Simulation summary

Formula, Symmetry, Case, Method, Result, experiment
CoTe2, Pnnm, -, DFT-PBEsol, a-axis length 5.259 Å; lattice parameter b 6.192 Å; length of lattice vector c 3.860 Å; mass density 8.300 g/cm³; avg. NN distance r_NN 2.537 Å, "a = 5.318, b = 6.319 Å (orthorhombic marcasite, single crystal, 293 K, Pnnm setting, single-crystal X-ray diffraction, on the paper's own axes), density 8 g/cm³ (marcasite, from X-ray cell)"
2H-YCuO₂, P6₃/mmc, -, DFT-r2SCAN, a-axis length 3.533 Å; length of lattice vector c 11.33 Å; mass density 5.002 g/cm³; avg. NN distance r_NN 1.927 Å; shortest Cu–X distance (X in the first shell) 1.808 Å; maximum first-shell Cu–neighbour separation r_max 1.808 Å, "a = 3.522, c = 11.42 Å (powder)"
BeZnSe₂, Pna2₁, external pressure of 3 GPa, DFT-r2SCAN, a-axis length 6.496 Å; lattice parameter b 7.553 Å; length of lattice vector c 6.207 Å; mass density 5.067 g/cm³; avg. NN distance r_NN 2.260 Å; shortest Be–X distance (X in the first shell) 2.204 Å, -
CsK₂Rb₂F₅, C2/m, -, DFT-r2SCAN, "a-axis length 13.17 Å; lattice parameter b 3.935 Å; length of lattice vector c 9.677 Å; mass density 3.625 g/cm³; avg. NN distance r_NN 2.719 Å; ∠(a, c) of the conventional cell 119.4 degrees", -
TaCrC, P3m1, -0.75% isotropic strain within the (112̄0) plane, DFT-r2SCAN, a-axis length 2.987 Å; length of lattice vector c 4.500 Å; mass density 11.63 g/cm³; avg. NN distance r_NN 2.031 Å; shortest Cr–X distance (X in the first shell) 1.970 Å; maximum first-shell Cr–neighbour separation r_max 1.985 Å, -
CsHO, Cmc2₁, -1.5% isotropic strain within the (001) plane, DFT-r2SCAN, a-axis length 4.268 Å; lattice parameter b 11.24 Å; length of lattice vector c 4.573 Å; mass density 4.538 g/cm³; avg. NN distance r_NN 1.627 Å; shortest H–X distance (X in the first shell) 0.971 Å, -
Sc₃AlN₄, R3̄m, -, DFT-PBEsol, a-axis length 3.097 Å; length of lattice vector c 30.16 Å; mass density 4.333 g/cm³; avg. NN distance r_NN 2.174 Å; shortest Sc–X distance (X in the first shell) 2.209 Å; maximum first-shell Sc–neighbour separation r_max 2.213 Å, -
Be₃ZnSeTe₃, Pm, -, DFT-HSE06, "a-axis length 6.925 Å; lattice parameter b 3.985 Å; length of lattice vector c 6.942 Å; mass density 5.096 g/cm³; avg. NN distance r_NN 2.377 Å; ∠(a, c) of the conventional cell 109.5 degrees", -
Mo₃PdSe₈, R3̄, -, DFT-r2SCAN, a-axis length 8.842 Å; length of lattice vector c 10.73 Å; mass density 7.032 g/cm³; avg. NN distance r_NN 2.564 Å, -
beta-elemental tin, I4₁/amd, -, DFT-r2SCAN, a-axis length 5.859 Å; length of lattice vector c 3.214 Å; mass density 7.146 g/cm³; avg. NN distance r_NN 3.038 Å; shortest Sn–X distance (X in the first shell) 3.038 Å; maximum first-shell Sn–neighbour separation r_max 3.214 Å, "a = 5.82, c = 3.17 Å (white tin, 298 K), density 7.28 g/cm³ (body-centred tetragonal)"
Ti₃Zn₂Ga, P4/mmm, +0.75% isotropic strain within the (001) plane, DFT-r2SCAN, a-axis length 2.835 Å; length of lattice vector c 11.45 Å; mass density 6.211 g/cm³; avg. NN distance r_NN 2.764 Å; shortest Ti–X distance (X in the first shell) 2.757 Å; maximum first-shell Ti–neighbour separation r_max 2.835 Å, -
LaCoGe₃, I4mm, -, DFT-r2SCAN, a-axis length 4.343 Å; length of lattice vector c 9.840 Å; mass density 7.437 g/cm³; avg. NN distance r_NN 2.489 Å, "a = 4.351, c = 9.872 Å (tetragonal BaNiSn3 type, 300 K, powder X-ray diffraction)"
Zn₂InGa₃O₈, R3̄m, -, DFT-r2SCAN, a-axis length 5.946 Å; length of lattice vector c 14.96 Å; mass density 6.339 g/cm³; avg. NN distance r_NN 2.000 Å, -
CrIrTe, Cmcm, -, r2SCAN+D3(BJ), a-axis length 3.765 Å; lattice parameter b 16.52 Å; length of lattice vector c 3.841 Å; mass density 10.34 g/cm³; avg. NN distance r_NN 2.483 Å; shortest Te–X distance (X in the first shell) 2.632 Å, -
GaAl2B2N5, Cm, -, DFT-HSE06, "a-axis length 14.93 Å; lattice parameter b 2.871 Å; length of lattice vector c 4.170 Å; mass density 4.166 g/cm³; avg. NN distance r_NN 1.684 Å; ∠(a, c) of the conventional cell 106.2 degrees", -
BaPdCdGa, R3m, -1% uniaxial deformation along [0001], DFT-r2SCAN, a-axis length 4.564 Å; length of lattice vector c 17.55 Å; mass density 6.700 g/cm³; avg. NN distance r_NN 2.873 Å; shortest Cd–X distance (X in the first shell) 2.816 Å; maximum first-shell Cd–neighbour separation r_max 2.832 Å, -